scandium tantalum aluminum nitride (Sc3Ta3Al2N2) in Amm2 was studied in PBEsol, where its volume equals 15.3 Å³/atom.
Within PBE, ordered Sn0.1Si0.4Ge0.5 in R3m (biaxially strained by -2% in the (11-20) plane) (remark: doubtful: the k-mesh, or the interpolation on it, may be too coarse) is found to have a density of states within about 0.2 eV of the Fermi level of 0.062 states/eV per atom.
BiAsSe2Te in R3m was studied in PBE+D3(BJ) (remark: without LO-TO splitting), where its highest zone-center phonon frequency equals 198 cm-1.
Within PET-OMAD-S (machine-learned potential), TlSbSe2 in R-3m is found to have a volume of 27.4 Å³/atom. Measurements on TlSbSe2 (Cmmm) find a volume of 28.21 Å³/atom (diffraction).
Within vdW-DF2, platinum arsenide (PtAs) in P63/mmc is found to have a formation energy of -0.07 eV/atom.
Within PBEsol, intermetallic RhCo3 in P-6m2 (remark: doubtful: it includes the strain energy of another functional's geometry) is found to have an energy relative to the Cmmm structure of -9.40 meV/atom.
KGe2Br5 in I4/mcm was studied in HSE06@PBE, where its computed band gap equals 2.94 eV.
nickel germanide (Ni2Ge) in P63/mmc (at 6 gigapascals) was studied in PBEsol, where its lattice constant a equals 3.941 Å, its lattice constant c equals 4.957 Å, its density equals 9.464 g/cm³ and its mean distance to the nearest neighbour equals 2.343 Å. In experiments on Ni2Ge (NiAs type, P63/mmc) at ambient pressure, a = 3.95, c = 5.04 Å.
In3Se2S in Cm (-1% biaxial strain in the (100) plane) was studied in PBE0@PBE, where its computed band gap equals 1.63 eV.
Within r2SCAN, ordered Mg0.375Zn0.625O in Pm is found to have a computed smallest direct gap of 2.090 eV.
Within PBE, ordered Mg0.8Zn0.2O in I4/m is found to have a mean electron effective mass of 0.32 m_e.
Within PBE+U, BaV2Nb2O9 in Cmc21 is found to have a lattice constant a of 26.76 Å, a lattice constant b of 5.776 Å and a lattice constant c of 5.675 Å.
Within WC, tantalum niobium oxide (TaNbO5) in Pmn21 (uniaxial strain ∥ [010]: -1%) is found to have a computed smallest direct gap of 2.461 eV.
tin platinum sulfide (SnPtS4) in C2/m was studied in rVV10 (remark: doubtful), where its hole mass (harmonic mean over directions) equals 0.557 m_e.
Within PET-OMAD-S+D3(BJ) (machine-learned potential), AsScSeTe2 in R3m is found to have a formation energy of -0.73 eV/atom.
cesium rubidium tin chloride (CsRbSn2Cl6) in P4/mmm (at 1 gigapascals) was studied in SevenNet-0+D3(BJ) (machine-learned potential), where its volume equals 32.7 Å³/atom.
Within PBEsol, TiCrN2 in Pmm2 (on the lattice of TiWN2) is found to have a computed band gap of 0.00 eV.
tantalum indium tin sulfide (Ta2InSnS4) in P-6m2 was studied in LDA, where its density of states within about 0.4 eV of the Fermi level equals 0.341 states/eV per atom.
GeSi14C in P3m1 was studied in GFN1-xTB (tight binding), where its lowest optical phonon at the zone centre (negative if imaginary) equals -84.59 cm⁻¹.
HfTiO4 in P21/m was studied in PBEsol, where its formation energy equals -3.37 eV/atom. When HfTiO4 (orthorhombic alpha-PbO2 type, disordered, Pbcn) is measured, the formation enthalpy is -2034 kJ/mol (powder, 298 K, oxide-melt solution calorimetry with tabulated oxide enthalpies).
yttrium titanium oxide (YTiO3) in Pm-3m (keeping the YAlO3 lattice) was studied in PBE, where its net magnetic moment equals 0.00 μB/atom. When unstrained YTiO3 (orthorhombic GdFeO3-type perovskite, Pnma) is measured, the saturation moment per atom is 0.16 μB (single crystal, magnetometry).
KYS2 in R-3m (+1.5% uniaxial strain along [1-100]) was studied in PBE, where its lowest optical phonon at the zone centre (negative if imaginary) equals 97.88 cm⁻¹, its mean electronic relative permittivity equals 4.769 and its long-wavelength refractive index (mean over directions) equals 2.184.
intermetallic PtCoNi2 in R3m was studied in PET-OMat-S (machine-learned potential), where its shear modulus (Hill average) equals 97.17 GPa, its Young's modulus (Hill average) equals 251.8 GPa, its elastic constant C11 equals 371.7 GPa, its elastic constant C12 equals 147.1 GPa, its elastic constant C13 equals 114.2 GPa and its elastic constant C33 equals 358.9 GPa.
lithium tantalum niobium oxide (Li2TaNbO6) in R-3 was studied in PBE, where its computed smallest direct gap equals 2.984 eV.
A sheet of SnSeTe was studied in PBEsol (remark: without LO-TO splitting), where its highest zone-center phonon frequency equals 217 cm-1.
scandium gallium nitride (Sc2GaN3) in P-3m1 (biaxially strained by -1.2% in the (0001) plane) was studied in LAK, where its mean electron effective mass equals 0.44 m_e.
barium titanium tin oxide (Ba2TiSnO6) in Fm-3m (keeping the Ba2ZrSnO6 lattice) was studied in PBE, where its static dielectric constant equals 115.2.
Cd3HgS2Se2 in Pmm2 (biaxially strained by -0.75% in the (100) plane) was studied in PBE+D3(BJ), where its volume equals 26.9 Å³/atom.
Within PBEsol, Si4CGe3 in Amm2 (uniaxial strain ∥ [010]: -0.8%) is found to have a longest distance from Si to its first shell of neighbours of 2.308 Å and a mean transverse strain of 0.204 %.
Within rSCAN, intermetallic Mn3Co3Ni2 in P4mm is found to have a density of states within about 0.2 eV of the Fermi level of 0.571 states/eV per atom, a spin polarisation near the Fermi level of -53.36 % and a largest spin moment on one atom of 3.428 μB.
lutetium titanium oxide (Lu2Ti2O7) in Fd-3m (keeping the Lu2Hf2O7 lattice) was studied in r2SCAN, where its mean distance to the nearest neighbour equals 2.072 Å and its mean distance from the Ti site to its 6 nearest neighbours equals 2.007 Å.
cobalt nickel silicide (Co4NiSi10) in C2/m (uniaxial strain ∥ [010]: -2.4%) was studied in PET-OMat-S (machine-learned potential), where its volume equals 12.8 Å³/atom.